{"compound": "BeMgGe2As4", "space_group": "I-42m", "method": "hybrid DFT (HSE06)", "volume [Å³/atom]": 22}
{"compound": "Sr2CsO6I", "space_group": "R3", "method": "DFT (PBEsol)", "volume [Å³/atom]": 18}
{"compound": "iron germanide (Fe3Ge)", "space_group": "Fm-3m", "system": "+2.4% uniaxial strain parallel to [111]", "lab value": "unstrained Fe3Ge (P63/mmc): volume = 12.21 Å³/atom (diffraction)", "method": "MACE-MPA-0 (machine-learned potential)", "volume [Å³/atom]": 12}
{"compound": "scandium zirconium tantalum silicide (ScZr4TaSi4)", "space_group": "P4/m", "method": "DFT (r2SCAN)", "volume [Å³/atom]": 18}
{"compound": "ordered Mg0.5Zn0.5Se", "space_group": "P-4m2", "system": "under 1 GPa", "method": "PET-OMat-S (machine-learned potential)", "volume [Å³/atom]": 25}
{"compound": "aluminum gallium telluride (AlGaTe3)", "space_group": "Cc", "system": "+2% (100) biaxial strain", "method": "DFT (PBEsol)", "volume [Å³/atom]": 32}
{"compound": "NaBaSeF", "space_group": "P4/nmm", "method": "PET-MAD-S 1.6 (machine-learned potential)", "volume [Å³/atom]": 24}
{"compound": "ordered Sr0.5Ca0.5Te3", "space_group": "P-4", "method": "DFT (PBEsol)", "volume [Å³/atom]": 30}
{"compound": "intermetallic TaAu", "space_group": "Cmcm", "method": "DFT (PBEsol)", "volume [Å³/atom]": 17}
{"compound": "C38-type manganese aluminum germanide", "system": "under 5 GPa", "lab value": "MnAlGe (P4/nmm) at ambient pressure: volume = 15.15 Å³/atom (diffraction)", "method": "PET-OMat-S (machine-learned potential)", "volume [Å³/atom]": 14}
{"compound": "Ga5AlAs4Sb2", "space_group": "Pmm2", "method": "SCAN+rVV10", "volume [Å³/atom]": 24}
{"compound": "lanthanum vanadate", "space_group": "I41/a", "system": "initial symmetry I41/a", "lab value": "LaVO4 (P21/c): volume = 13.91 Å³/atom (diffraction)", "method": "vdW-DF2", "volume [Å³/atom]": 14}